| Crystal | Space group | System | measured | Functional | Remark | Result |
|---|---|---|---|---|---|---|
| Si2GeN4 | P21/m | (010) surface, 6.0 Å film | - | DFT-PBEsol | - | E_vac − E_CBM 4.84 eV |
| HfTiO4 | I41md | - | HfTiO4 (orthorhombic alpha-PbO2 type, disordered, Pbcn): formation enthalpy = -2034 kJ/mol (powder, 298 K, oxide-melt solution calorimetry with tabulated oxide enthalpies) | DFT-PBE | - | ΔH_f -3.29 eV atom⁻¹ |
| ordered In₀.₇₅Ga₀.₂₅Sb₀.₅P₀.₅ | Amm2 | - | - | hybrid DFT (HSE06) | doubtful: it includes the strain energy of another functional's geometry | In₃GaSb₄–In₃GaP₄ mixing energy (Amm2 endmembers as reference) 60.12 meV/atom |
| CuSr₂O₃ | Immm | (010) surface, 7.8-Å-thick slab | - | DFT-PBEsol | - | E_vac − E_CBM 2.92 eV |
| MoSSe | - | V_S⁰ in a sheet, 36 atoms per supercell | - | DFT-PBEsol | - | thickness d from the bottommost to the topmost atom 3.292 Å; average outward relaxation of the first-neighbor shell around the defect -0.004 Å; maximum displacement of a host atom from its unrelaxed position 0.074 Å |
| V₃Al₃N₈ | R3 | C_N (next to 3 Al), 12.5% C doping | - | DFT (LDA) | doubtful | net magnetic moment of the simulation cell (spin only) 0.000 Bohr magnetons; largest single-site spin moment (m_max) 0.000 Bohr magnetons |
| CuPN2 | I-42d | (110) surface, 6.2 Å film | - | PBE+D4 | doubtful: it includes the strain energy of another functional's geometry | γ_surf 1.91 J/m2 |
| ordered Ga₀.₅Al₀.₅P₀.₅As₀.₅ | R3m | As_Al⁰, pure-element reservoirs, 28-atom supercell | - | DFT-PBEsol | - | defect formation enthalpy ΔH_f 2.53 eV |
| ordered ZrSe₁.₅S₀.₅ | P2₁ | - | - | DFT (r2SCAN) | - | electron effective mass 0.59 m_e |
| ordered Cd₀.₆Zn₀.₄S₀.₆Se₀.₄ | R3m | (112̄0) surface, 8.1-Å-thick slab | - | DFT (r2SCAN) | - | E_vac − E_CBM 3.98 eV |
| Sb2SSeTe | P21/m | (010) surface, 6.1 Å film | - | DFT-PBEsol | doubtful: the cell's symmetry or starting geometry may have kept it from a lower structure | γ_surf 0.45 J/m2 |
| ordered ZnS₀.₅Se₀.₅ | R3m | V_Zn⁰ (next to 3 S and 1 Se), 28 atoms per supercell | - | DFT-PBEsol | doubtful | net magnetic moment of the simulation cell (spin only) 0.197 Bohr magnetons; largest single-site spin moment (m_max) 0.027 Bohr magnetons |
| LiNbO3-type TiZnO₃ | R3c | Al_Zn, 12.5% Al doping | undoped TiZnO3 (R-3): band gap = 3.06 eV | DFT-PBEsol | - | computed widest gap in the density of states around E_F 2.873 eV; computed HOMO-LUMO gap 0.000 eV |
| ordered Sn₀.₂Si₀.₃Ge₀.₅ | C2 | C_Ge (site 2 of 3), 20% C doping | - | DFT (r2SCAN) | - | computed widest gap in the density of states around E_F 0.505 eV; computed HOMO-LUMO gap 0.505 eV |
| InS | - | atomically thin sheet | - | DFT-PBE | - | VBM depth below vacuum 6.36 eV |
| Mg₃P₂ | Pn3̄m | (111) surface, 3.5-Å-thick slab | bulk Mg3P2 (Ia-3): band gap = 1.6 eV (approximate value) | HSE06@PBE | - | computed E_g (direct) 2.057 eV |